Computed values

iron trigallide (space group P4_2/mnm) by HSEsol → energy of formation 0.00 eV/atom; vs observed: formation enthalpy -99.2 kJ/mol (powder, 298 K, direct synthesis calorimetry)